DFT results

With DFT-PBEsol, we obtain for PdAg3 (space group I4/mmm) (+3% strain applied along the [001] axis) a calculated band gap of 0.0 eV.

In experiments on MgGeN2 (Pna21), the band gap is 4.28 eV (film, optical transmittance). Calculations on magnesium germanium nitride (MgGeN2) (space group P3m1) with B3LYP yield a calculated band gap of 1.8 eV.

With PBE0, we obtain for Pb3Ti2SnO9 (space group P4/mmm) a calculated band gap of 3.7 eV.

Measurements on Lu2Si2O7 (C2/m) find an optical gap of 7.15 eV (10 K, exciton peak in synchrotron VUV luminescence excitation). With mBJ, we obtain for β-lutetium disilicate a calculated band gap of 7.5 eV.

Calculations on Sc2GeSiO7 (space group Cm) ((001) plane strained biaxially by -1.5%) with DFT-PBE yield a calculated band gap of 4.5 eV.

Calculations on KLiH2S2 (space group P-4m2) (at 16 GPa) with DFT (r2SCAN) yield a calculated band gap of 1.6 eV.

Calculations on Sr3PBi (space group P-6m2) with DFT-PBE (remark: doubtful: the gap is so narrow that the bands may be crossed or inverted) yield a calculated band gap of 0.1 eV.

With RPBE, we obtain for CaFeO2 (space group P4/mmm) a calculated band gap of 0.0 eV.

Calculations on InGa2N3 (space group P3m1) (+1% biaxial strain in the (0001) plane) with PBE+D3(BJ) yield a calculated band gap of 0.6 eV.

When unstrained SiC (6H, P63mc) is measured, the band gap is 3.0 eV (300 K). With DFT-PBEsol, we obtain for moissanite-6H (carborundum) (+1.5% strain applied along the [0001] axis) a calculated band gap of 1.8 eV.

Calculations on In3Ga3PAs5 (space group Pmm2) with DFT-PBEsol yield a calculated band gap of 0.0 eV.

With rev-vdW-DF2, we obtain for TiVSi (space group R3m) (pressure: 3 GPa) a calculated band gap of 0.0 eV.